Calculations on MgHfIrIn in F-43m with TM yield an average volume per atom of 17.4 Å3/atom.

Calculations on Zr2PbGeS6Se2 in Cm (at 4.5 GPa) with rVV10 yield an average volume per atom of 21.7 Å3/atom.

Calculations on HfRu<sub>2</sub>Sb<sub>2</sub>Zr in P-4m2 (under uniaxial strain of -1.2% in the [110] direction) with optB88-vdW yield an average volume per atom of 21.3 Å3/atom.

In experiments on unstrained MnPd (Pm-3m), the volume is 15.63 Å³/atom (diffraction). With TM, we obtain for B2 MnPd ((001)-plane biaxial strain: +1.2%) (remark: not the ground state) an average volume per atom of 14.6 Å3/atom.

Calculations on DyGeMn<sub>2</sub>Si in I4mm with GGA-PBEsol yield an average volume per atom of 15.6 Å3/atom.

With r²SCAN, we obtain for MnFe2Pb3 in Cmmm an average volume per atom of 21.3 Å3/atom.

Calculations on WInO4 in Cmmm (+3% biaxial strain in the (001) plane) with MS-PBEl yield an average volume per atom of 12.8 Å3/atom.

Calculations on Nb<sub>2</sub>NiPdTa<sub>2</sub> in P4mm with GGA-PBEsol yield an average volume per atom of 15.9 Å3/atom.

Calculations on In<sub>2</sub>PdSn in Cmmm with GGA-PBEsol yield an average volume per atom of 23.8 Å3/atom.

With PET-OMat-S (machine-learned potential), we obtain for ordered SrSe<sub>0.25</sub>Te<sub>0.75</sub> in Cmmm an average volume per atom of 36.3 Å3/atom.

With r²SCAN, we obtain for La<sub>3</sub>Li<sub>4</sub>LuO<sub>4</sub> in I4mm an average volume per atom of 23.8 Å3/atom.

Calculations on In<sub>2</sub>S<sub>2</sub>Te in I4<sub>1</sub>md with HSE06 yield an average volume per atom of 32.7 Å3/atom.

Calculations on LaNb<sub>2</sub>Ru<sub>3</sub> in P4/mmm with SOGGA yield an average volume per atom of 17.3 Å3/atom.

With optB86b-vdW, we obtain for Al<sub>4</sub>CuPt in R-3m an average volume per atom of 16.7 Å3/atom.

In experiments on unstrained NiSi2 (Fm-3m), the volume is 13.17 Å³/atom (diffraction). Calculations on NiSi2 in Fm-3m (+2.25% biaxial strain in the (110) plane) with optPBE-vdW yield an average volume per atom of 14.0 Å3/atom.

Calculations on C<sub>2</sub>HfSi in Cm with GGA-PBEsol yield an average volume per atom of 12.8 Å3/atom.

With GFN1-xTB (tight binding), we obtain for MoNbS<sub>3</sub>Se in P3m1 (under uniaxial strain of +1.5% in the [11-20] direction) (remark: doubtful: it relaxed to a cell whose proportions differ from the given one's by over 8%) an average volume per atom of 17.5 Å3/atom.

When unstrained BaSiN2 (Cmce) is measured, the volume is 15.09 Å³/atom (150 K, diffraction). Calculations on BaSiN2 in I-42d (+0.8% biaxial strain in the (110) plane) with HSE06 yield an average volume per atom of 14.4 Å3/atom.

Calculations on CNRuTi<sub>3</sub> in Amm2 with GGA-PBEsol yield an average volume per atom of 12.0 Å3/atom.

Calculations on Al<sub>4</sub>H<sub>4</sub>SSe<sub>3</sub> in P1 with HSE06+D3(BJ) yield an average volume per atom of 19.9 Å3/atom.

Calculations on Ba3Sc2Cu2O5S2 in I4/mmm (-1.5% uniaxial strain along [001]) with MACE-MPA-0 (machine-learned potential) yield an average volume per atom of 16.9 Å3/atom.

Calculations on Li3In in Fm-3m (at 3 GPa) with BEEF-vdW yield an average volume per atom of 16.6 Å3/atom.

Calculations on Al<sub>2</sub>As<sub>3</sub>Ga in R3 with TPSS yield an average volume per atom of 23.3 Å3/atom.

Experiment gives unstrained ZnO (P63mc) a volume of 11.80 Å³/atom (diffraction). With r2SCAN+D3(BJ), we obtain for wurtzite ZnO in P63mc (+1% uniaxial strain along [1-100]) an average volume per atom of 11.7 Å3/atom.